DFT (PBEsol) run on intermetallic SrTl2 (P6_3/mmc, no. 194) finished: formation energy = -0.4 eV per atom
MACE-MPA-0 (machine-learned potential) run on ScLuIn2O6 (scandium lutetium indium oxide) (P-3m1, no. 164) finished: formation energy = -2.6 eV per atom
PBE+D3 run on MgGa2N2 (magnesium gallium nitride) (R-3m, no. 166) finished: formation energy = -0.6 eV per atom
PW91 run on FeGa2Te4 (iron gallium telluride) (P-42m, no. 111) (remark: doubtful: it includes the strain energy of another functional's geometry) finished: formation energy = -0.2 eV per atom
LAK run on NaLaHf2O6 (sodium lanthanum hafnium oxide) (P4/mmm, no. 123) finished: formation energy = -3.6 eV per atom
revTPSS run on LaScInN3 (lanthanum scandium indium nitride) (Imm2, no. 44) (remark: doubtful: it includes the strain energy of another functional's geometry) finished: formation energy = -0.9 eV per atom
DFT (PBEsol) run on K2TaVO6 (potassium tantalum vanadium oxide) (Amm2, no. 38) finished: formation energy = -2.5 eV per atom
PET-MAD-S 1.6 (machine-learned potential) run on HfS2 (hafnium sulfide) (P2_1/c, no. 14) finished: formation energy = -1.7 eV per atom
revTPSS run on MgO2 (Fm-3m) (remark: doubtful: it includes the strain energy of another functional's geometry) finished: formation energy = -1.1 eV per atom [experiment: MgO2 (Pa-3): formation enthalpy -148.9 kcal/mol, or -2.152 eV/atom (298 K)]
PET-OMAD-S (machine-learned potential) run on AsPSiZn (I2_12_12_1, no. 24) finished: formation energy = -0.2 eV per atom
r2SCAN+rVV10 run on SeTeTi (P3m1, no. 156) (remark: doubtful: it includes the strain energy of another functional's geometry) finished: formation energy = -1.1 eV per atom
DFT (PBE) run on HfPtS2Te2 (Cm, no. 8) finished: formation energy = -0.8 eV per atom
DFT (PBEsol) run on TaSi3Ge4 (P-43m) finished: formation energy = 0.4 eV per atom
SevenNet-l3i5 (machine-learned potential) run on 2H-MoTe2 (P6_3/mmc, no. 194) (remark: doubtful: it includes the strain energy of another functional's geometry) finished: formation energy = -0.3 eV per atom [experiment: MoTe2 (P21/m): formation enthalpy -0.2902 eV/atom (powder, 298.15 K, quoted from O'Hare and Hope)]
DFT (PBEsol) run on stannite-type CuInS4Zn2 finished: formation energy = -0.7 eV per atom
DFT (PBEsol) run on HfNbTiO6 (P3m1) (remark: doubtful: it includes the strain energy of another functional's geometry) finished: formation energy = -3.1 eV per atom
MACE-MPA-0 (machine-learned potential) run on CdPb3O4 (P4mm) (remark: doubtful: it includes the strain energy of another functional's geometry) finished: formation energy = -1.1 eV per atom
PBE+D3(BJ) run on ReS2Te2V (P-6m2, no. 187) finished: formation energy = -0.4 eV per atom
rSCAN run on Ta3Nb3Br16 (tantalum niobium bromide) (Cm, no. 8) (remark: doubtful: it includes the strain energy of another functional's geometry) finished: formation energy = -1.2 eV per atom
DFT (PBE) run on ScTaPd2Ge2 (R3m) finished: formation energy = -0.6 eV per atom
SevenNet-l3i5+D3(BJ) (machine-learned potential) run on Ag2GeK2Se4 (Fddd, no. 70) finished: formation energy = -0.6 eV per atom
SevenNet-l3i5+D3(BJ) (machine-learned potential) run on PbTiBr6 (lead titanium bromide) (P312, no. 149) finished: formation energy = -1.3 eV per atom
SevenNet-l3i5 (machine-learned potential) run on Pb2HfNbO6 (P4/mmm) finished: formation energy = -2.2 eV per atom
LAK run on Mg2Bi2O7 (C2/m) finished: formation energy = -1.5 eV per atom
MACE-MPA-0 (machine-learned potential) run on CdSnO2 (cadmium tin oxide) (P2_1/m, no. 11) (remark: doubtful: it includes the strain energy of another functional's geometry) finished: formation energy = -1.2 eV per atom
MACE-MPA-0 (machine-learned potential) run on Hf2ZrMoN4 (hafnium zirconium molybdenum nitride) (Pmm2, no. 25) finished: formation energy = -1.4 eV per atom
DFT (PBEsol) run on CdHg4Se5 (cadmium mercury selenide) (I-4m2, no. 119) finished: formation energy = -0.3 eV per atom
DFT (PBE) run on Ba2HfPbO6 (barium hafnium lead oxide) (P4/mmm, no. 123) (remark: doubtful: it includes the strain energy of another functional's geometry) finished: formation energy = -2.5 eV per atom
MACE-MPA-0 (machine-learned potential) run on GeMg2O6Si (R3, no. 146), R3 chemical order, 12% hetero-pairs finished: formation energy = -2.4 eV per atom
MACE-MPA-0+D3(BJ) (machine-learned potential) run on MgAl2ZrO6 (R32) finished: formation energy = -3.2 eV per atom
DFT-LDA run on ZnS (zinc sulfide) (P6_3/mmc, no. 194) finished: formation energy = -0.6 eV per atom [experiment: ZnS (zincblende, F-43m): formation enthalpy -206 kJ/mol (298.15 K)]
r2SCAN+rVV10 run on 3R-Se2Ta (remark: doubtful: it includes the strain energy of another functional's geometry) finished: formation energy = -0.9 eV per atom